Simulation summary

| Formula | Symmetry | Case | expt. | Method | Remark | Result |
|---|---|---|---|---|---|---|
| (100)-oriented PbSnSTe surface | #59 | 8.7 Å thick | - | PBEsol | - | ionization potential 4.24 eV |
| O'3-NaNiO2 | C2/m | (100) surface, 7.5 Å film | - | PBEsol | - | mean distance to the nearest neighbour 1.943 Å; distance between the film's outermost nuclei 7.308 Å; shortest distance between two atoms 1.820 Å |
| PdPt3Se8 | #148 | - | - | r²SCAN | - | density of states within about 0.4 eV of the Fermi level 0.591 states/eV per atom |
| LiBiCl4 | C2/m | sheet, 2 layers | - | HSE06 | - | theoretical smallest direct gap 4.044 eV |
| FeTi2S4 | C2/m | (001) surface, 10.0 Å film | - | LDA | doubtful | work function 5.23 eV |
| rock-salt SnTe | Fm-3m | (001) surface, 12.5 Å film | SnTe (cubic, Fm-3m): electron affinity 4.5 eV (298 K) | rSCAN | - | electron affinity 3.54 eV |
| ordered WS0.25Se1.75 | #156 | Fe_W center (site 1 of 4), substituted fraction x = 1/12 | - | PBE+D3(BJ) | - | theoretical gap between filled and empty levels 0.000 eV |
| ZnSnSi2O7 | #5 | - | - | PBEsol | - | theoretical widest gap near the Fermi level 3.070 eV; theoretical gap between filled and empty levels 3.070 eV |
| (11-20)-oriented PtNiCuAl2 surface | #156 | 4.1 Å thick | - | EAM (force field) | - | surface energy 1.44 J/m2 |
| ordered InAs0.125P0.375Sb0.5 | #156 | - | - | PBEsol | - | energy of mixing from In2AsSb and In2PSb in the P3m1 structure -0.045 meV/atom |
| B20 CoGe | #198 | Cu_Co center, doped with 12.5% copper | - | PBE | - | lattice constant a 4.666 Å; mean distance from the doped site to its 13 nearest neighbours 2.670 Å; change in volume per atom 1.982 % |
| MnFe2 | Fmmm | (001) surface, 5.9 Å film | - | PBEsol | - | magnetic moment 1.71 μB/atom |
| xenotime YPO4 | I41/amd | (110) surface, 12.2 Å film | - | r2SCAN+rVV10 | - | surface energy 1.24 J/m2 |
| wurtzite AlN | P63mc | (11-20) surface, 7.8 Å film | AlN (P63mc): ionisation energy 9.5 eV (air-exposed epitaxial film, unchanged after sputter and anneal, synchrotron ARUPS) | HSE06@PBE | - | ionization potential 6.56 eV |
| AgCuCl2 | P3m1 | - | - | SevenNet-0 (machine-learned potential) | - | formation energy -0.48 eV/atom |
| ordered Sn0.125Ge0.125Si0.75O2 | #5 | neutral V_O center (site 2 of 8), 24-site supercell | - | r²SCAN | - | mean outward shift of the defect site's first shell of neighbours -0.346 Å; largest shift of a host atom 0.981 Å |
| Ba2CaB2O6 | C2/m | - | - | PBEsol | - | formation energy -2.94 eV/atom |
| (010)-oriented BeCd2SSe2 surface | #44 | 6.1 Å thick | - | HSE06@PBE | - | theoretical smallest direct gap 2.172 eV |
| Ta3Ge2Si4 | - | (001) film, about 13 Å thick ({0001} on the underlying hexagonal axes) | - | PBEsol | - | density of states within about 0.2 eV of the Fermi level 0.610 states/eV per atom |
| ordered W0.5Mo0.5O3 | #85 | N_O center (next to 1 Mo), substituted fraction x = 1/24 | - | HSE06 | doubtful: the cells may differ in a second way, such as a distortion that only some of them made, so their differences needn't come from the stated change | theoretical widest gap near the Fermi level 0.481 eV; theoretical gap between filled and empty levels 0.469 eV; net spin moment of the cell 1 μB; largest spin moment on one atom 0.445 μB |
| (110)-oriented chalcopyrite ZnSnSb2 surface | - | 6.7 Å thick | - | rev-vdW-DF2 | doubtful: it includes the strain energy of another functional's geometry | surface energy 0.55 J/m2 |
| (11-20)-oriented ScCuS2 surface | #156 | 3.7 Å thick | bulk ScCuS2 (P3m1): smallest direct gap 2.3 eV (optical absorption) | HSEsol | - | theoretical smallest direct gap 2.835 eV |
| FeW3Co2Ni2 | Cmm2 | - | - | MACE-MPA-0 (machine-learned potential) | - | bulk modulus 249 GPa |
| ordered Rb0.5Na0.5Ta2O6 | #216 | - | - | PW91 | - | density of states within about 0.4 eV of the Fermi level 0.549 states/eV per atom |